Simulation summary

ordered Ge0.2Si0.8C [I-4m2, tetragonal], +2.4% biaxial strain in the (001) plane by PBE+D3(BJ) => calculated energy gap 1.2 eV
ZrCl4 [P2/c, monoclinic] by PBEsol => calculated energy gap 3.5 eV
NbTaK2O6 [P4/mmm, tetragonal] by RPBE => calculated energy gap 1.4 eV [experimental value: KTa0.5Nb0.5O3 (alloy): band gap 3.6 eV]
SnCs2I6 [Fm-3m, cubic], -3% biaxial strain in the (001) plane by HSE06+D3(BJ) => calculated energy gap 0.4 eV
ReMoO6 [P4/mmm], at 7.5 GPa by optB88-vdW => calculated energy gap 0.0 eV
NiIrMn6 [P4/mmm, tetragonal] by PBEsol => calculated energy gap 0.0 eV
MgLiN [Pnma, orthorhombic] by PBE => calculated energy gap 2.4 eV [experimental value: MgLiN (alloy, Fm-3m): band gap 3.2 eV (photoacoustic spectroscopy)]
ordered Si0.75Ge0.25O2 [Cmmm, orthorhombic] by HSE06 => calculated energy gap 6.0 eV
PbScAsBr2 [P-6m2, hexagonal], on the lattice of ScPbPBr2 by rVV10 => calculated energy gap 0.9 eV
NaK2Cl3 [P-3m1, trigonal], +1.5% biaxial strain in the (0001) plane by GW (G0W0 from LDA) => calculated energy gap 8.0 eV
ordered NiGe0.25Si0.75 [R3, rhombohedral], +3% biaxial strain in the (10-10) plane, other dimensions held by PBE => calculated energy gap 0.0 eV
orthorhombic NaOH by HSE06@PBE => calculated energy gap 4.9 eV